Calculated properties

Q: What does HSE06 hybrid DFT give for Be3Zn2Se5 [R3m]?
A: The calculated minimum direct band gap is 3.414 eV.

Task: estimate the SCAN0 result for HgCdC4N4S4 [I-4, No. 82] (-3% strain applied along the [100] axis).
Answer: calculated minimum direct band gap 4.635 eV
When unstrained HgCdC4N4S4 (I-4) is measured, the band gap is 3.27 eV.

Task: estimate the DD-r²SCANH result for tetragonal scheelite BiVO4.
Answer: calculated minimum direct band gap 3.752 eV

Task: estimate the M06-SX result for monoclinic Cu2GeS3 (biaxially strained by +0.5% in the (010) plane).
Answer: calculated minimum direct band gap 1.515 eV
Experimentally, unstrained Cu2GeS3 (Cc) has a band gap of 1.59 eV (exciton photoluminescence).

Q: What does HSE06 hybrid DFT give for Li2CdSnBr6 [R3] (-0.75% biaxial strain in the (10-10) plane)?
A: The calculated minimum direct band gap is 3.467 eV, the E_strain is 0.362 meV per atom and the half-trace of the in-plane stress tensor (compression negative) is -0.283 GPa.

Q: What does HSE06 hybrid DFT give for zinc-blende AlSb?
A: The calculated minimum direct band gap is 2.254 eV.
As measured, it has a smallest direct gap of 2.22 eV (zincblende, 298 K, electroreflectance).

Task: estimate the DD-PBE0 result for zincite (ZnO) (+1.5% shear deformation between [0001] and [11-20]).
Answer: calculated minimum direct band gap 2.408 eV
In experiments on unstrained ZnO (wurtzite, P63mc), the band gap is 3.2 eV.

Q: What does DFT (PBEsol) give for K2GeH6 [P-3m1]?
A: The calculated minimum direct band gap is 0.720 eV.

Task: estimate the DD-r²SCANH result for ScAlN2 [P4/mmm] (+1.6% biaxial strain in the (001) plane).
Answer: calculated minimum direct band gap 1.902 eV

Task: estimate the HSE12 result for GaAl2As3 [I-4m2, No. 119] (biaxially strained by +2.4% in the (110) plane).
Answer: calculated minimum direct band gap 2.205 eV

Task: estimate the HSE06 hybrid DFT result for Sc2O3 [C2/m, No. 12].
Answer: calculated minimum direct band gap 5.763 eV
In experiments on Sc2O3 (Ia-3), the band gap is 6.3 eV.

Task: estimate the MGGAC result for ScSbO4 [P21/c].
Answer: calculated minimum direct band gap 3.363 eV

Task: estimate the PBE0@PBE result for CaCN2 [R-3m, No. 166].
Answer: calculated minimum direct band gap 6.372 eV

Q: What does B3PW91 give for BiSbV2O8 [P2, No. 3]?
A: The calculated minimum direct band gap is 4.029 eV.

Q: What does HSE06 hybrid DFT give for CdAlNO [Pmc21, No. 26] (in the ZnAlNO lattice)?
A: The calculated minimum direct band gap is 3.344 eV.

Task: estimate the HSE06 hybrid DFT result for Li2CdSiSe4 [I-4, No. 82].
Answer: calculated minimum direct band gap 3.509 eV